Calculated properties

Within LDA (VWN), Al6 Ba1 Hf1 Ni4 [P6/mmm] is found to have a density of states within about 0.4 eV of the Fermi level of 0.586 states/eV per atom.

Within DFT (LDA), As1 B5 P3 Sb1 [R3m] (remark: doubtful: it includes the strain energy of another functional's geometry) is found to have an energy of formation of -0.1 eV/atom.

Within PET-OMAD-S (machine-learned potential), Al2 As4 Ga3 In1 P2 [P1] (36% unlike-species pairs, P1 ordering) is found to have a volume of 23 Å³/atom.

ordered W$_{0.5}$Mo$_{0.5}$S$_2$ [R3m] (uniaxial strain ∥ [11-20]: +3%) was studied in SevenNet-l3i5+D3(BJ) (machine-learned potential), where its volume equals 18 Å³/atom.

Nb1 O8 Ti1 V2 [Cmmm] (under biaxial strain of -1.5% in the (001) plane) was studied in DFT-PBEsol, where its net moment equals 0.2 μB/atom.

Within DFT-r2SCAN, Ge1 O8 Si2 Sn1 [Cmm2] (under biaxial strain of -3% in the (001) plane) is found to have a calculated band gap of 3.7 eV.

Nb1 Ni1 Si1 [F-43m] was studied in revPBE, where its volume equals 15 Å³/atom.

C3 Li2 Sn2 [R3m] was studied in SevenNet-l3i5 (machine-learned potential), where its volume equals 14 Å³/atom.

C6 Hf1 Mo3 Ta2 [Pm] was studied in PET-OMat-S (machine-learned potential), where its energy of formation equals -0.3 eV/atom.

wurtzite InAs (under biaxial strain of -2% in the (0001) plane) was studied in SevenNet-0 (machine-learned potential), where its lowest optical phonon at the zone centre (negative if imaginary) equals 41.01 cm⁻¹.

Within PET-OMat-S (machine-learned potential), Mg1 N2 Si1 [P3m1] is found to have an elastic constant C44 of 65.20 GPa, a Poisson's ratio (Hill average) of 0.255, a longitudinal speed of sound in a polycrystal of 9.268 km/s, a transverse speed of sound in a polycrystal of 5.317 km/s and an elastic Debye temperature of 788.3 K. As measured, Mg1 N2 Si1 (Pna21) has a Poisson's ratio of 0.237 (ceramic), a longitudinal speed of sound of 10.33 km/s (polycrystal), a transverse speed of sound of 5.99 km/s (polycrystal) and a Debye temperature of 900 K (polycrystal, from elastic constants).

HfZrO4 [P-4m2] (+0.5% biaxial strain in the (110) plane) was studied in MACE-MPA-0 (machine-learned potential), where its energy relative to the unstrained cell equals 0.692 meV/atom and its mean in-plane stress, positive in tension equals 1.892 GPa.